Simulation summary

Li4AuCuSb2 [R3m], (11-20) surface, 4.5 Å film
functional: DFT (LDA)
remark: doubtful: it includes the strain energy of another functional's geometry
specific surface energy: 0.7 J/m²

Ge2NBr [Pmn21], 2D sheet, 2L
functional: DFT (LDA)
electron effective mass: 0.28 m0

SnAu2Ag4In5 [Cm]
functional: DFT-PBEsol
average volume per atom: 21 Å³ per atom

ordered Cs0.5Li1.5S [P-3m1]
functional: GW (G0W0 from PBE)
calculated energy gap: 4.5 eV

HfNbCN [R3m]
functional: AM05
D(E) averaged from about 0.4 eV below to about 0.4 eV above E_F: 0.319 states/eV per atom

ordered GaAs0.6Sb0.4 [R3m]
functional: DFT-PBE
calculated energy gap: 0.0 eV
experimental value: GaAs0.6Sb0.4 (alloy, F-43m): band gap 0.95 eV (298 K, E0 transition; flash-evaporated films and bulk samples, optical measurement)

MgHgZn3S5 [Cm], neutral vacant zinc site (Va(Zn)) (site 3 of 3), 30-atom simulation cell
functional: SCAN
remark: doubtful: the moment doesn't fit the electron count, so bands are partly filled on this k-mesh
net magnetic moment of the simulation cell (spin only): 1 Bohr magnetons
maximum site-projected spin moment: 0.183 Bohr magnetons

Ta2WMo2 [Fmmm], (010) surface plane, 4.6 Å slab
functional: DFT (LDA)
D(E) averaged from about 0.2 eV below to about 0.2 eV above E_F: 1.186 states/eV per atom

Sb2SeTe2 [Cm]
functional: PET-MAD-S 1.6+D3(BJ) (machine-learned potential)
K_0: 29 GPa
experimental value: Sb2SeTe2 (R-3m): bulk modulus 44 GPa (powder, high-pressure X-ray diffraction)

Ti2PtAu [P4/mmm], (110) surface plane, 4.0 Å slab
functional: WC
work function: 3.8 eV

ZnSnSb2 [R3m]
functional: DFT (LDA)
D(E) averaged from about 0.2 eV below to about 0.2 eV above E_F: 0.120 states/eV per atom

cotunnite-type CaH2, neutral fluorine in an interstitial position (F(i)), supercell size: 24 atoms, chemical potential limit: Ca-rich
functional: DFT-PBEsol
remark: doubtful
ΔE_f: -3.1 eV

Ge2SiC [Pmn21], (100) surface, 7.7 Å film
functional: PET-MAD-S 1.6 (machine-learned potential)
specific surface energy: 1.1 J/m²

KLiTaNbO6 [C2]
functional: DFT-PBEsol
remark: doubtful: the cell and its end members may not have kept one structure
mixing enthalpy with respect to C2 KLiTa2O6 and C2 KLiNb2O6: -1.518 meV/atom

ordered W0.5Mo0.5S2 [Pmmn], aluminum substitutional on molybdenum (Al(Mo)), 25% Al substitution
functional: r2SCAN+D3(BJ)
cell parameter a: 3.205 Å
unit-cell edge length b: 12.23 Å
c-axis lattice parameter: 5.541 Å
average distance from the dopant site to its 6 nearest neighbors: 2.396 Å
per-atom volume change ΔV/V_0: 0.980 %

W2MoTe3Se3, 2D sheet
functional: HSE03
remark: doubtful
ionization potential (IP): 5.3 eV